C7H3F2P (P21/m) by r²SCAN+D3(BJ) => volume 13.0 Å^3/atom
Ta3Nb2WC6 (P3m1) by PET-OMat-S (machine-learned potential) => volume 11.2 Å^3/atom
HfZr2MoN4 (C2) by MACE-MPA-0 (machine-learned potential) => volume 11.7 Å^3/atom
MoP2 (Pa-3) by vdW-DF-cx => volume 17.6 Å^3/atom
SO2 (Aea2), at 2 gigapascals by LDA => volume 13.1 Å^3/atom; vs experimental value: SO2 (Aea2) at ambient pressure: volume 18.45 Å³/atom (143 K, diffraction)
Nb6AlIn (Pm-3) by PBEsol => volume 17.5 Å^3/atom
SnO (Pca2_1), uniaxial strain ∥ [100]: -1.5% by r²SCAN+rVV10 => volume 18.7 Å^3/atom; vs experimental value: unstrained SnO (P4/nmm): volume 17.48 Å³/atom (diffraction)
MnNi7 (Fm-3m), at 4 gigapascals by HSEsol => volume 10.6 Å^3/atom
Fe2PtCoNi4 (P4/mmm) by r2SCAN => volume 11.6 Å^3/atom
Sr2AuP (R3m) by r²SCAN+D4 => volume 31.5 Å^3/atom
SiSe2 (P-3m1), uniaxial strain ∥ [11-20]: -3% by MACE-MPA-0+D3(BJ) (machine-learned potential) => volume 20.4 Å^3/atom; vs experimental value: unstrained SiSe2 (Ibam): volume 28.25 Å³/atom (diffraction)
TlInF6 (R-3) by PBEsol => volume 15.6 Å^3/atom
In3BSb4 (R-3m), at 6 gigapascals by PBEsol => volume 22.3 Å^3/atom
Cs2NaCoC6N6 (Fm-3m) by r2SCAN => volume 20.0 Å^3/atom
MnB4 (Pnnm), uniaxial strain ∥ [001]: +0.75% by MACE-MPA-0 (machine-learned potential) => volume 7.3 Å^3/atom; vs experimental value: unstrained MnB4 (C2/m): volume 7.33 Å³/atom (diffraction)
FePtCu2 (I-4m2) by MACE-MPA-0 (machine-learned potential) => volume 13.0 Å^3/atom
SnSi4C (P3m1), -3% isotropic strain within the (0001) plane by rev-vdW-DF2 => volume 17.4 Å^3/atom
Sr6FeCoC8 (P-1) by PBEsol => volume 17.5 Å^3/atom
Pd6Se (R-3m) by r2SCAN => volume 15.4 Å^3/atom
Mg2GdAu (I4/mmm) by HSEsol => volume 20.4 Å^3/atom
Ga2AlN2P (P3m1), at 20 gigapascals by r2SCAN => volume 12.3 Å^3/atom
Kr (Fm-3m) by PET-OMAD-S+D3(BJ) (machine-learned potential) => volume 137.7 Å^3/atom
Ti4C2SnPb (P2/m) by LDA => volume 14.7 Å^3/atom
V2CoGa (Immm) by MACE-MPA-0 (machine-learned potential) (remark: doubtful: it relaxed to a cell whose proportions differ from the given one's by over 8%) => volume 12.7 Å^3/atom
Cu2Co3PtAl2 (Pmmm) by PBEsol (remark: doubtful: it relaxed to a cell whose proportions differ from the given one's by over 8%) => volume 11.9 Å^3/atom
CaGe4O9 (C2), -0.5% isotropic strain within the (010) plane by PBEsol => volume 12.0 Å^3/atom
CaCuO2 (P2_1/m), at 2 gigapascals by r2SCAN => volume 12.2 Å^3/atom
Mn6BGe2 (P-62m), uniaxial strain ∥ [11-20]: +0.5% by r2SCAN => volume 12.8 Å^3/atom
ZrSn2S6 (P-31m), P-31m atomic arrangement with 33% mixed pairs by PET-OMat-S+D3(BJ) (machine-learned potential) => volume 22.4 Å^3/atom
SiC2N4 (Pn-3m), +2.4% isotropic strain within the (111) plane by SevenNet-0 (machine-learned potential) => volume 20.4 Å^3/atom
SrPdH6 (R-3m) by PBEsol => volume 9.9 Å^3/atom
CuInTe2 (Pmn2_1), -1.5% isotropic strain within the (001) plane by PBEsol => volume 29.3 Å^3/atom; vs experimental value: unstrained CuInTe2 (I-42d): volume 29.33 Å³/atom (diffraction)